DFT results

formula  space group  case  observed  method  remark  result
Zr₃PdAu₅Al₃  Imm2  -  -  r2SCAN  -  a 4.566 Å; length of lattice vector b 13.97 Å; c lattice constant 6.709 Å; density 11.22 g/cm³; mean NN distance 2.778 Å
ordered NaMgSb₀.₅As₀.₅  P4mm  (1,1) superlattice  -  GW (G0W0@HSE06)  -  calculated Eg 1.82 eV
ordered LiBeP₀.₅As₀.₅  P4mm  -  -  PET-OMat-S (machine-learned potential)  -  average volume per atom 13.7 Å^3/atom
La4RuCu  Cmmm  -  -  r2SCAN  -  electronic DOS in a window of about ±0.2 eV centered on the Fermi energy 1.153 states/eV per atom; direction-averaged Drude plasma frequency 2.763 eV; ρ0λ averaged over transport directions 18.47 10⁻¹⁶ Ω m²
VNb  Fd3̄m  using the TaNb cell parameters  -  HSE06  doubtful; without LO-TO splitting  maximum zone-center phonon frequency (no LO-TO splitting) 187 cm^-1
TiNbNi₂Zn₂  P3̄m1  +2% uniaxial deformation along [11̄00]  -  HSE06  -  average volume per atom 13.6 Å^3/atom
BaC₂  C2/c  -  -  HSE06  -  calculated min. direct gap 3.377 eV
Hf₃GeO₈  P4̄3m  -  -  r2SCAN  without LO-TO splitting  maximum zone-center phonon frequency (no LO-TO splitting) 763 cm^-1
ordered TiTa₀.₅Nb₀.₅C₂  Pmm2  -  -  vdW-DF3-opt1  -  electronic DOS in a window of about ±0.2 eV centered on the Fermi energy 0.304 states/eV per atom
NaCaHgSb  F4̄3m  -  -  PET-OMAD-S (machine-learned potential)  -  shear modulus (VRH average) 21.14 GPa; Hill-averaged Young's modulus 52.49 GPa; elastic stiffness constant C11 62.97 GPa; elastic stiffness constant C12 19.27 GPa; elastic stiffness constant C44 20.68 GPa; νH 0.241
AlN  Fm3̄m  -1.5% equibiaxial strain in (111)  AlN (F-43m): smallest direct gap = 5.93 eV (film, spectroscopic ellipsometry)  PBEsol  -  calculated min. direct gap 5.886 eV
Pb₅SnTe₆  C2/m  +2.25% equibiaxial strain in (100)  -  HSE06  -  maximum distance from Te to its first-shell neighbors 3.308 Å
WAu₃  Pmmm  using the WPt₃ cell parameters  -  optB86b-vdW  -  electronic DOS in a window of about ±0.2 eV centered on the Fermi energy 0.550 states/eV per atom; ⟨vF⟩ 4.558 10⁵ m/s
OsPt₄  I4/m  -  -  r2SCAN  -  min. optical phonon freq. at Γ (imag. as negative) 115.5 cm^-1
RbKAuAs  P21/m  -  -  r2SCAN  -  min. optical phonon freq. at Γ (imag. as negative) 42.93 cm^-1
Zr₂AuCu  P4/mmm  -  -  PBEsol  -  electronic DOS in a window of about ±0.2 eV centered on the Fermi energy 1.155 states/eV per atom; ⟨vF⟩ 2.680 10⁵ m/s; shear modulus (VRH average) 21.18 GPa; Hill-averaged Young's modulus 60.49 GPa; direction-averaged Drude plasma frequency 4.437 eV; ħω_p,ab 4.172 eV